formula & space group & system & method & remark & result & lab value \\
\hline
ordered In₀.₅Al₀.₅Se & C2/c & - & GGA-PBEsol & without LO-TO splitting & ω_max(Γ) 404 cm^-1 & - \\
Pt2B & Pnnm & - & PET-OMat-S (machine-learned potential) & - & Voigt–Reuss–Hill shear modulus 51.76 GPa; Young's modulus E in the Hill approximation 144.2 GPa; Poisson's ratio (Hill) 0.394; aggregate compressional wave velocity VP 4.205 km/s; transverse sound velocity vt of the polycrystalline aggregate 1.762 km/s; Debye temperature ΘD from the average sound velocity 250.3 K & - \\
CO₃Ta₄ & Pm3̄m & - & TPSS & doubtful: it includes the strain energy of another functional's geometry & energy relative to the composition-weighted average of TaC and TaO in their Fm3̄m forms -29.56 meV/atom & - \\
Ni₂Si₂Zr & I4/mmm & -1.2% (001) biaxial strain & SevenNet-l3i5 (machine-learned potential) & - & average volume per atom 13.7 Å³/atom & unstrained Ni2Si2Zr (I4/mmm): volume 13.61 Å³/atom (diffraction) \\
NbO₆Pb₂Sc & P4/mmm & - & r²SCAN & doubtful & average electron effective mass 0.47 m₀ & - \\
monoclinic HfO₂ & - & uniaxial [001] strain of +3% & GGA-PBEsol & without LO-TO splitting & ω_max(Γ) 766 cm^-1 & unstrained HfO2 (monoclinic, P21/c): highest zone-centre phonon 774 cm⁻¹ (highest Raman-active mode, Raman spectroscopy) \\
Pb₂S₃TeZn₂ & Pm & - & SCAN+rVV10 & - & average electron effective mass 0.45 m₀ & - \\
ordered In₀.₂Ga₀.₈As & R3m & - & PET-OMat-S (machine-learned potential) & without LO-TO splitting & ω_max(Γ) 255 cm^-1 & - \\